Calculated properties

Task: estimate the GGA-PBEsol result for MnCoGa2 [I4/mmm] (-0.75% uniaxial strain along [001]).
Answer: total magnetic moment per atom 0.00 μ_B/atom
Experiment gives unstrained MnCoGa2 (Fm-3m) a saturation moment per atom of 0.335 μB (5 K, magnetometry).

Task: estimate the r²SCAN result for a two-dimensional (2D) nanosheet of PtS2Se2Sn.
Answer: calculated minimum direct energy gap 1.755 eV

Task: estimate the PBE+D3(BJ) result for SnSrTe3 [P6_3/mmc].
Answer: calculated band gap 0.00 eV

Q: What does B3LYP give for LaO3Y [P3m1] (-3.6% biaxial strain in the (11-20) plane)?
A: The calculated band gap is 5.83 eV.

Task: estimate the r2SCAN+D3(BJ) result for BiSbTe3 [C2/m].
Answer: D_calc 6.985 g/cm^3, average nearest-neighbour interatomic distance 2.905 Å, cell length a 15.64 Å, cell parameter along the b axis 4.293 Å, unit-cell edge length c 10.14 Å and angle between the a and c axes of the conventional cell 95.11 °

Task: estimate the GGA-PBEsol result for GeO8Si3 [Immm] (-1.5% biaxial strain in the (010) plane).
Answer: lowest zone-center optical phonon frequency (negative if imaginary) 187.5 cm-1

Q: What does GGA-PBE give for BiMn2VO7 [Cm] (+2% biaxial strain in the (001) plane)?
A: The cell volume per atom is 12.9 Å^3/atom.

Q: What does GGA-PBE give for GeO4Si [P-3m1]?
A: The cell length a is 5.442 Å, the unit-cell edge length c is 8.998 Å, the D_calc is 2.370 g/cm^3 and the average nearest-neighbour interatomic distance is 1.661 Å.

Q: What does GGA-PBE give for Mo4SeTe7 [P3m1] (+1.5% biaxial strain in the (0001) plane) (remark: doubtful: the gap is so narrow that the bands may be inverted)?
A: The mh* (harmonic average over directions) is 1.215 m_0.

Task: estimate the HSE result for MnO3Zn [R32] (+3% biaxial strain in the (0001) plane).
Answer: total magnetic moment per atom 0.00 μ_B/atom

Task: estimate the HSE result for Ba2O6TiZr [Amm2] (+1% uniaxial strain along [100]).
Answer: calculated band gap 4.24 eV
In the lab, unstrained Ba2O6TiZr (alloy, Pm-3m) shows a band gap of 3.3 eV (diffuse reflectance).

Q: What does r2SCAN+rVV10 give for O4TiZr [P2_1]?
A: The calculated band gap is 3.04 eV.
Experimentally, O4TiZr (alloy, Pbcn) has a band gap of 3.65 eV (diffuse reflectance at room temperature).

Q: What does revPBE give for B2CoFe2Ni [Fmm2]?
A: The density of electronic states g(E) within roughly 0.2 eV on either side of the Fermi level is 0.907 states/eV per atom, the spin polarisation near the Fermi level is -31.25 % and the largest on-site spin moment is 1.807 μB.

Task: estimate the GGA-PBEsol result for CdNa2S4Sn [I-42m].
Answer: cell volume per atom 21.7 Å^3/atom

Task: estimate the PBE+D3(BJ) result for 3R-MoSSe.
Answer: D_calc 6.258 g/cm^3, average nearest-neighbour interatomic distance 2.444 Å, cell length a 3.216 Å, unit-cell edge length c 18.39 Å and mean distance d_avg of the 6 nearest atoms from the Mo site 2.464 Å

Q: What does PET-OMat-S (machine-learned potential) give for CoMnNi3Pt3 [P-4m2]?
A: The bulk modulus B0 is 174 GPa.

Q: What does r²SCAN give for a two-dimensional (2D) nanosheet of AlSe (on the lattice of GaSe)?
A: The calculated minimum direct energy gap is 2.985 eV.

Q: What does r²SCAN give for Al3GaIn2P6 [P-4m2] (-2% biaxial strain in the (110) plane) (remark: doubtful)?
A: The electron effective mass m* is 0.35 m_0.

Q: What does MACE-MPA-0 (machine-learned potential) give for AlB3Cr [Cm] (-1% biaxial strain in the (001) plane)?
A: The cell volume per atom is 8.8 Å^3/atom.

Task: estimate the GGA-PBEsol result for BiO6RuTi2 [R3].
Answer: D_calc 7.375 g/cm^3, average nearest-neighbour interatomic distance 2.013 Å, cell length a 5.452 Å, unit-cell edge length c 13.17 Å and d_avg (Ti site to first-shell neighbours) 1.989 Å

Task: estimate the r²SCAN result for Al2Ge2KO8Rb [P3] (+1% biaxial strain in the (0001) plane).
Answer: calculated minimum direct energy gap 4.481 eV

Q: What does GGA-PBEsol give for Cl6PRbSn2 [P4/mmm]?
A: The cell volume per atom is 30.0 Å^3/atom.

Q: What does HSE give for cubic K2SnCl6 [Fm-3m]?
A: The calculated minimum direct energy gap is 3.729 eV.

Q: What does PBE+U give for GdFe4Ga2 [Pnnm]?
A: The cell length a is 6.666 Å, the cell parameter along the b axis is 7.795 Å and the unit-cell edge length c is 4.085 Å.